DFT results

Experimentally, HgIn2Se4 (I-4) has a band gap of 1.45 eV. At the HSE06 hybrid DFT level, mercury indium selenide (I4̄) shows a calculated band gap of 1.45 eV. According to r²SCAN+rVV10, As₆S₅ (P1) has a calculated band gap of 1.67 eV. At the r2SCAN meta-GGA level, the (211) facet of YNi₄As₂ (P4₂/mnm) (no spin) shows a vacuum work function of 4.21 eV. According to HSE06 hybrid DFT, Ba5O(O2)4 (C2/m) has a heat of formation of -2.00 eV per atom. At the r²SCAN+U level, CaFe₃Ti₄O₁₂ (Im3̄) (remark: the magnetic order is undecided) shows a magnetization M of 0.60 μ_B/atom. At the HSE06 hybrid DFT level, AgAuAl₂O₄ (R3̄m) shows a calculated band gap of 1.49 eV. According to HSE06 hybrid DFT, Cs₆HfTeF₈ (Fm3̄m) has a calculated band gap of 2.87 eV. According to r2SCAN meta-GGA, La₂TiN₃ (Immm) has a theoretical density of 6.43 g/cc, a signed distance to the hull of all other phases (positive above) of 107 meV atom⁻¹ and a cohesive energy per atom of 6.04 eV per atom. According to r2SCAN meta-GGA, HfB2O5 (P21/c) has a theoretical density of 6.85 g/cc, a signed distance to the hull of all other phases (positive above) of -24 meV atom⁻¹ and a cohesive energy per atom of 7.16 eV per atom. At the r2SCAN meta-GGA level, the (210) surface of CaThBi2 (P4/mmm) shows a vacuum work function of 4.06 eV. At the r²SCAN+rVV10 level, the (101) facet of CuGaTeS (I2₁2₁2₁) shows a γ_surf of 0.49 J/m². According to r2SCAN meta-GGA, a neutral missing O atom (v_{O}) in K₅Mo₄AsO₁₆ (P1̄) has a change in total supercell magnetisation on introducing a vacancy of 0.00 μ_B. At the r2SCAN meta-GGA level, the (112) facet of NaPt₈ (C2/m) shows a vacuum work function of 4.59 eV. At the r2SCAN meta-GGA level, the (101̄) facet of Ca₅MgMn₁₁BeP₁₂ (P1) shows a γ_surf of 1.16 J/m². At the DD-r²SCANH with spin-orbit coupling level, Ca₅TeS₄ (R3̄m) shows a calculated band gap of 2.22 eV. At the revTPSS level, Tm₅PdGe₂ (Cmcm) shows a cell volume per atom of 23.1 Å3/atom. At the the study of adsorption in HSE06 (starting from r²SCAN's structures) level, the (0001) surface of V3Ge2C2 (R-3m) shows a HSE06 adsorption energy of CO of -0.09 eV. At the r2SCAN meta-GGA level, the (100) facet of TaNi₂Pt (Pmn2₁) (no spin) shows a vacuum work function of 4.93 eV. At the r²SCAN+rVV10 level, TiZnAl₅As₇ (P1) shows a heat of formation of -0.52 eV per atom. At the r2SCAN meta-GGA level, W₂Fe₇Ga₃ (Immm) shows a maximum local magnetic moment of 2.63 μ_B, a saturation magnetic polarisation Js of 0.00 T, an unsigned degree of spin polarisation at EF of 0.00 % and an E(lowest non-FM order) − E(FM) of -134 meV per magnetic atom. According to r2SCAN meta-GGA, Zr₅Hg₄C₂N₂ (P3m1) has a heat of formation of -0.94 eV per atom. According to r2SCAN meta-GGA, Mg₂PtAl (P6₃/mmc) has a theoretical density of 6.35 g/cc, a signed distance to the hull of all other phases (positive above) of -65 meV atom⁻¹, a cohesive energy per atom of 3.93 eV per atom and a density of states at the Fermi energy of 0.27 per eV per atom. At the r²SCAN+rVV10 level, LiAl₃As₂Se₂ (P4̄m2) shows a magnetization M of 0.00 μ_B/atom. At the r²SCAN+rVV10 level, the (011) facet of Na₂Ni₃Ge₅ (Ibam) (no spin) shows a γ_surf of 1.03 J/m².